{"formula": "CuLa₃SiS₇", "sg": "P6₃", "xc": "r2SCAN meta-GGA", "r2SCAN high-frequency relative permittivity": 6.51}
{"formula": "K3AsS4", "sg": "I-43m", "xc": "r2SCAN meta-GGA", "heat of formation [eV/atom]": -1.02}
{"formula": "MnNa₂Cl₅", "sg": "C2/m", "xc": "r2SCAN+U", "volumetric mass density [g/cm³]": 2.23, "decomposition energy ΔEd (compound minus competing phases) [meV per atom]": 16}
{"formula": "FeICl", "sg": "I2₁2₁2₁", "xc": "r2SCAN+U", "mean atomic volume [A^3/atom]": 35.6}
{"formula": "C₂H₂NI", "sg": "C2/m", "xc": "r2SCAN+D4", "volumetric mass density [g/cm³]": 2.91, "decomposition energy ΔEd (compound minus competing phases) [meV per atom]": 293}
{"formula": "MnBrCl", "sg": "Pna21", "xc": "r2SCAN+U", "net magnetization [μ_B/atom]": 0.00}
{"formula": "Cu₂CaS₂", "sg": "P3̄m1", "xc": "DD-r2SCANH with spin-orbit coupling", "calculated bandgap [eV]": 2.64}
{"formula": "PbNaRb₂F₆", "sg": "Fm3̄m", "xc": "r2SCAN meta-GGA", "mean atomic volume [A^3/atom]": 17.8}
{"formula": "Ba2ScInS5", "sg": "Cmc21", "xc": "GGA-PBE", "heat of formation [eV/atom]": -1.69}
{"formula": "ThBeN₂", "sg": "R3̄m", "xc": "PBEsol, harmonic", "lowest Γ-point optical phonon frequency (PBEsol, negative if imaginary) [1/cm]": 243, "highest zone-centre vibrational frequency in PBEsol neglecting LO–TO splitting [1/cm]": 1247, "lowest cell-doubling zone-boundary phonon frequency from PBEsol (imaginary frequencies given as negative) [1/cm]": 33, "PBEsol frequency of the most unstable phonon mode (negative, or 0 if no mode is unstable) [1/cm]": 0, "maximum phonon frequency (PBEsol) [1/cm]": 1356, "mean vibrational frequency calculated with the PBEsol functional [1/cm]": 407}
{"formula": "Sn₂RbCsI₆", "sg": "Fm3̄m", "measured": "Cs0.5Rb0.5SnI3 (alloy, Pnma): band gap = 1.5 eV (film, photoluminescence peak)", "xc": "HSEsol", "calculated direct band gap [eV]": 0.46, "volumetric mass density [g/cm³]": 4.33, "decomposition energy ΔEd (compound minus competing phases) [meV per atom]": 27}
{"formula": "Ca2LuRuO6", "sg": "Pna21", "xc": "r2SCAN meta-GGA", "maximum altermagnetic spin splitting [eV]": 0.09, "average altermagnetic spin splitting [eV]": 0.013, "stabilization energy of the best altermagnetic state over the best non-altermagnetic state [meV per magnetic atom]": 6.5}
{"formula": "NaCo3O6", "sg": "Cmcm", "xc": "r2SCAN meta-GGA", "maximum local magnetic moment [μ_B]": 0.90, "magnetization [T]": 0.00, "absolute spin polarisation at the Fermi level [%]": 0.0, "E(lowest non-FM order) − E(FM) [meV per magnetic atom]": -15}
{"formula": "MoCr₂N₄", "sg": "Fd3̄m", "xc": "r2SCAN meta-GGA", "volumetric mass density [g/cm³]": 5.84, "cohesive energy [eV/atom]": 5.16}
{"formula": "HfBaN₂", "sg": "P4/nmm", "xc": "r2SCAN meta-GGA", "net magnetization [μ_B/atom]": 0.00}
{"formula": "MoRuP", "sg": "P-62m", "measured": "MoRuP (Pnma): band gap = 0 eV (a metal, no gap)", "xc": "r2SCAN meta-GGA", "calculated bandgap [eV]": 0.00}
{"formula": "BeK₂Cs₂P₂", "sg": "R3̄m", "xc": "LAK", "mean atomic volume [A^3/atom]": 36.8}
{"formula": "CrCsCl₃", "sg": "C2/c", "measured": "CrCsCl3 (P63mc): volume = 28.38 Å³/atom (diffraction)", "xc": "GGA-PBE", "mean atomic volume [A^3/atom]": 30.1}
{"formula": "Na2CdSnTe4", "sg": "I-42m", "xc": "r2SCAN meta-GGA", "volumetric mass density [g/cm³]": 5.16, "decomposition energy ΔEd (compound minus competing phases) [meV per atom]": 20}
{"formula": "ThI2Cl2", "sg": "C2/c", "xc": "r2SCAN+rVV10", "mean atomic volume [A^3/atom]": 33.3}
{"formula": "NaCrTe2", "sg": "R-3m", "measured": "NaCrTe2 (P-3m1): saturation moment per atom = 0.65 μB (single crystal, in a saturating field, 2 K, SQUID magnetometry)", "xc": "GGA-PBE", "maximum local magnetic moment [μ_B]": 3.06, "magnetization [T]": 0.00, "E(lowest non-FM order) − E(FM) [meV per magnetic atom]": 0.0}
{"formula": "CaBr₂", "sg": "R3̄m", "xc": "HSE06 hybrid DFT", "calculated bandgap [eV]": 5.73}
{"formula": "TlCs₃F₄", "sg": "I4/mmm", "xc": "HSE06 hybrid DFT", "calculated bandgap [eV]": 5.38}
{"formula": "RbPb2ClF4", "sg": "P4mm", "xc": "HSEsol", "net magnetization [μ_B/atom]": 0.00}
{"formula": "B₃PS₆", "sg": "R3", "xc": "r2SCAN+rVV10", "mean atomic volume [A^3/atom]": 24.7}
{"formula": "Ag₅LaBa₂S₆", "sg": "C2/m", "xc": "r2SCAN+rVV10", "calculated bandgap [eV]": 1.62}
{"formula": "NbSrO₃", "sg": "Fd3̄m", "xc": "r2SCAN meta-GGA", "maximum local magnetic moment [μ_B]": 0.23, "magnetization [T]": 0.07, "absolute spin polarisation at the Fermi level [%]": 90, "E(lowest non-FM order) − E(FM) [meV per magnetic atom]": 19}
{"formula": "InAg₃Tl₂Te₄", "sg": "P2₁/m", "xc": "HSE06 hybrid DFT", "calculated bandgap [eV]": 0.72}
{"formula": "BaZnO2", "sg": "I-42d", "xc": "HSE06 hybrid DFT", "calculated bandgap [eV]": 3.94}
{"formula": "Al₂LaSi₂", "sg": "P3̄m1", "xc": "r2SCAN meta-GGA", "heat of formation [eV/atom]": -0.46}
{"formula": "Al₂CuCsS₄", "sg": "Pma2", "xc": "HSE06 hybrid DFT", "mean atomic volume [A^3/atom]": 27.0}
{"formula": "PdCs₂I₆", "sg": "I4/mmm", "xc": "HSE06 hybrid DFT", "calculated direct band gap [eV]": 1.30}